Calculated properties

Crystal & Symmetry & Case & Functional & Formation energy [eV/atom] & measured \\
\hline
tetragonal TiPbBa$_2$O$_6$ & P4mm, no. 99 & - & r²SCANh & -2.7 & - \\
lanarkite (Pb$_2$O$_5$S) & - & - & r2SCAN & -1.5 & formation enthalpy = -1182 kJ/mol (lanarkite, 298 K) \\
triclinic CrMn$_3$O$_6$ & P1, no. 1 & - & r²SCAN+U & -2.1 & - \\
monoclinic TaSe$_2$ & C2/m, no. 12 & - & PBE & -0.8 & - \\
monoclinic AuMo$_3$Rb$_2$As$_3$ & P2$_1$/m, no. 11 & - & r²SCAN+rVV10 & -0.3 & - \\
YCuAs2 & P4/nmm & no spin & r2SCAN & -0.9 & - \\
monoclinic Ca$_2$SbSeI$_5$ & C2/m, no. 12 & - & r²SCAN+rVV10 & -1.3 & - \\
rhombohedral SnAs$_2$Te$_4$ & R$\bar{3}$m, no. 166 & - & r²SCAN+rVV10 & -0.1 & - \\
MnPt3Si & P4/nmm & - & r2SCAN & -0.8 & - \\
triclinic P$_2$Br$_3$Cl$_4$ & P$\bar{1}$, no. 2 & - & r²SCAN+D4 & -0.6 & - \\
monoclinic Al$_2$ZnS$_4$ & Pc, no. 7 & - & r²SCANh & -1.2 & - \\
tetragonal NiK$_3$O$_2$ & I4/mmm, no. 139 & - & r2SCAN & -1.2 & - \\
rhombohedral Ta$_2$Hf$_2$La$_2$N$_5$ & R$\bar{3}$m, no. 166 & - & r2SCAN & -1.3 & - \\
trigonal Ta$_2$OsK$_3$O$_9$ & P$\bar{3}$m1, no. 164 & - & r2SCAN & -2.4 & - \\
Al3PSe3 & Pc & - & HSE06 & -0.9 & - \\
cubic TlPtCs & F$\bar{4}$3m, no. 216 & - & PBE & 0.0 & - \\
trigonal Pb$_2$U$_7$B$_{10}$ & P$\bar{3}$m1, no. 164 & - & PBE & -0.4 & - \\
Y3Au4In5 & P-43m & - & r2SCAN & -0.7 & - \\
PdSbO4 & Cmmm & - & r2SCAN & -1.0 & - \\
monoclinic Co$_2$As$_2$O$_7$ & Cm, no. 8 & - & r²SCAN+U & -1.4 & - \\
NaCl-type SnSe & - & - & PBE & -0.4 & SnSe (Pnma): formation enthalpy = -91 kJ/mol (298 K, thermochemical tables) \\
ErFe2Si2 & I4/mmm & no spin & PBE & -0.7 & - \\
rhombohedral Bi$_2$Se$_3$ & R$\bar{3}$c, no. 167 & - & r2SCAN & -0.4 & Bi2Se3 (R-3m): formation enthalpy = -139 kJ/mol (at 298 K, by electromotive force measurements) \\
9R-BaMnO3 & R-3m & - & r²SCAN+U & -2.5 & - \\